Compound & Symmetry & Case & measured & Theory & Result \\
\hline
MgNi$_{8}$ intermetallic & I4/mmm, No. 139 & FM ordering & - & GGA-PBEsol & computed energy band gap 0.00 eV \\
Ni3Au4 & I4/mmm & spins alternating (100) planes & - & GGA-PBEsol & magnetic moment 0.00 μB per atom \\
LaSc$_{3}$As$_{4}$Se$_{4}$ & Pm, No. 6 & (010) plane strained biaxially by +2.25% & - & N12 & total energy per atom referenced to zero strain 7.906 meV atom⁻¹; average in-plane stress (tensile positive) 2.870 GPa \\
UIr intermetallic & P2$_{1}$/c, No. 14 & uniaxial [010] strain of +4.5%, laterally clamped & unstrained UIr (P21/c): saturation moment per atom = 0.25 μB (2 K, magnetisation along the easy axis) & optPBE-vdW & magnetic moment 0.79 μB per atom \\
Pt$_{4}$In$_{3}$Sn intermetallic & Fmmm, No. 69 & same cell size and shape as Pt$_{4}$In$_{3}$Ga & - & r²SCAN & bulk modulus B 198 GPa \\
TiPt$_{3}$Al$_{5}$ intermetallic & Imm2, No. 44 & +3% uniaxial deformation along [100] & - & GGA-PBEsol & density of states within about 0.2 eV of the Fermi energy 0.565 states/eV per atom; total energy per atom referenced to zero strain 7.096 meV atom⁻¹; uniaxial tensile stress (negative in compression) 4.746 GPa \\
SrTl$_{2}$Se$_{2}$O$_{8}$ & R$\bar{3}$m, No. 166 & - & - & HISS+SOC & c$_{33}$ 29.94 GPa; c$_{44}$ 8.33 GPa; polycrystalline Poisson's ratio ν (Hill average) 0.415; longitudinal acoustic velocity (polycrystalline average) 2.207 km s⁻¹; transverse acoustic velocity v$_{T}$ in polycrystalline form 0.841 km s⁻¹; Debye temperature Θ$_{D}$ from the average sound velocity 111.1 K \\
ZrTi$_{3}$Si$_{3}$Ge & Pm, No. 6 & - & - & PET-MAD-S 1.6 (machine-learned potential) & wavenumber of the lowest-lying optical phonon at the Brillouin zone centre (negative if imaginary) 133.1 cm^-1 \\
Co3Ge2Te2 & R-3m & - & - & GGA-PBEsol & magnetic moment 0.08 μB per atom \\
La$_{4}$Zn$_{3}$Cu intermetallic & Pmm2, No. 25 & - & - & r²SCAN & computed energy band gap 0.00 eV \\
NbB$_{2}$ (niobium boride) & P6/mmm, No. 191 & same cell size and shape as WB$_{2}$ & unstrained NbB2 (P6/mmm): Debye temperature = 846 K (polycrystal, calorimetric, low-temperature specific heat) & HSE & Debye temperature Θ$_{D}$ from the average sound velocity 912.1 K \\
V$_{2}$Co$_{4}$PtGeSi$_{4}$ & I4mm, No. 107 & - & - & r²SCAN & magnetic moment 0.26 μB per atom \\